{"compound": "BiI₂Cl", "space_group": "C2/m, no. 12", "method": "r2SCAN+D4", "conduction-band density of states effective mass [m0]": 1.41, "minimum interband spacing to the next-higher band over near-edge electron states [eV]": 0.46, "electron effective mass in the lightest direction [m0]": 0.15, "largest principal value of the conduction-band effective mass tensor [m0]": 5.17, "energy separation to the next conduction band at the CBM [eV]": 1.17, "hole DOS mass [m0]": 4.47}
{"compound": "LuAlF₆", "space_group": "R-3, no. 148", "method": "r2SCAN with spin-orbit coupling", "r²SCAN spin-splitting energy ΔE at the VBM [meV]": 0.000, "r2SCAN Rashba coefficient α_R at the valence band maximum [eV Å]": 0.00, "r2SCAN spin splitting at the conduction band minimum [meV]": 0.000, "r2SCAN Rashba coefficient α_R at the CBM [eV Å]": 0.00, "valley splitting Δ_v of the valence band edge at the r²SCAN level [meV]": 0.000}
{"compound": "Cs₂AgYCl₆", "space_group": "Fm-3m, no. 225", "method": "r2SCAN+rVV10", "crystal density [g/cm³]": 3.74, "energy relative to competing phases [meV/atom]": -17, "cohesive energy per atom [eV atom⁻¹]": 3.93}
{"compound": "Ba2CdH6", "space_group": "Fm-3m", "system": "gap: own, wavelength: 589, thickness: 500", "method": "DFT-r2SCAN", "calculated Kane energy parameter of the lowest vertical band-to-band transition [eV]": 2.00}
{"compound": "LuAl₂B₆", "space_group": "P6/mmm, no. 191", "method": "DFT-r2SCAN", "width of the spectral range with hyperbolic behavior [eV]": 0.00, "C* (CIE L*C*h)": 17, "L*": 70, "CIE a*": 7, "yellowness (b*)": 15, "lowest plasma energy E_p over electric-field directions [eV]": 5.71}
{"compound": "rock-salt ZrN", "space_group": "Fm-3m", "method": "anisotropic Eliashberg theory in r2SCAN", "T_c (anisotropic Eliashberg, r2SCAN) [K]": 14.3, "experimental value": "superconducting temperature 10 K"}
{"compound": "GeCl2", "space_group": "Pnma", "method": "DFT-r2SCAN", "high-frequency relative permittivity": 3.89, "lowest zone-centre optical mode frequency [1/cm]": 25, "highest phonon frequency at Γ with the non-analytical term correction [1/cm]": 335}
{"compound": "Rb₂Pd(CN)₄", "space_group": "P-1, no. 2", "method": "HSE06, of the electrons alone, at long wavelengths", "double refraction": 0.190, "refractive index n": 1.444}
{"compound": "NaZnVO₄", "space_group": "I-4, no. 82", "method": "DFT-HSE06", "calculated direct gap E_g^dir [eV]": 5.11}
{"compound": "Li₂CrI₆", "space_group": "C2/m, no. 12", "method": "r2SCAN+rVV10", "formation energy [eV atom⁻¹]": -0.77}
{"compound": "In₂Sn₁₇", "space_group": "P1, no. 1", "method": "r2SCAN+rVV10", "crystal density [g/cm³]": 5.44, "energy relative to competing phases [meV/atom]": 77, "cohesive energy per atom [eV atom⁻¹]": 3.30}
{"compound": "ilmenite LiNbO₃", "method": "DFT-r2SCAN", "crystal density [g/cm³]": 4.41, "energy relative to competing phases [meV/atom]": 31, "cohesive energy per atom [eV atom⁻¹]": 6.07, "experimental value": "LiNbO3 (R3c): density 4.64 g/cm³ (298 K)"}
{"compound": "half-Heusler MgNiBi", "space_group": "F-43m", "method": "DFT-PBEsol", "electron-phonon resistivity at room temperature along the direction of highest conductivity [μΩ·cm]": 9.82, "resistivity anisotropy ρ_max/ρ_min": 1.00, "phonon-limited electrical resistivity at 77 K from the Ziman formula [μΩ·cm]": 1.66, "temperature coefficient of the phonon-limited resistivity at room temperature [% per K]": 0.36, "Drude relaxation time at room temperature [fs]": 15.7, "PBEsol plasma energy [eV]": 5.63}
{"compound": "Ba3BiN", "space_group": "P63/mmc", "method": "r2SCAN+rVV10", "calculated bandgap [eV]": 1.07}
{"compound": "ScAgGe", "space_group": "P-62m, no. 189", "method": "DFT-r2SCAN", "average volume per atom [Å³ per atom]": 18.4}
{"compound": "Li₂TiBr₆", "space_group": "P-31m, no. 162", "method": "r2SCAN+rVV10", "crystal density [g/cm³]": 3.97, "energy relative to competing phases [meV/atom]": -1, "cohesive energy per atom [eV atom⁻¹]": 3.41}
{"compound": "Zr₃Tc₂Zn", "space_group": "P-3m1, no. 164", "system": "wavelength: 633, thickness: 10", "method": "DFT-PBE", "lowest plasma energy E_p over electric-field directions [eV]": 3.94, "power reflection coefficient at 633 nm [%]": 58, "quasi-static Q_LSPR (−ε_1/ε_2) at 633 nm": 0.00, "L*": 81, "CIE a*": 1, "yellowness (b*)": -1}
{"compound": "rhombohedral perovskite KNbO₃", "method": "r2SCAN, static, by perturbation theory", "static powder d_eff [pm/V]": 16.68, "largest zero-frequency second-harmonic coefficient d for co-polarized fields [pm/V]": 21.51}
{"compound": "HoZrSb", "space_group": "I4/mmm, no. 139", "method": "DFT-r2SCAN", "formation energy [eV atom⁻¹]": -0.92}
{"compound": "β-LiAlO₂", "method": "DFT-HSE06", "calculated direct gap E_g^dir [eV]": 7.10}
{"compound": "NaCaAs", "space_group": "F-43m, no. 216", "method": "DD-r2SCANH with spin-orbit coupling", "calculated bandgap [eV]": 2.88}
{"compound": "Heusler Ru₂VSi", "method": "DFT-PBEsol", "crystal density [g/cm³]": 9.23, "N(E_F) [per eV per atom]": 0.57}
{"compound": "CuAuGa₈", "space_group": "Cmmm, no. 65", "method": "DFT-r2SCAN", "formation energy [eV atom⁻¹]": -0.02}
{"compound": "rucklidgeite (PbBi2Te4)", "space_group": "R-3m", "system": "element: Te", "method": "r2SCAN, initial state alone", "average Te 3d5/2 binding energy in the initial-state approximation [eV]": 571.68, "maximum Te 3d5/2 BE difference between sites (initial-state estimate) [eV]": 0.27}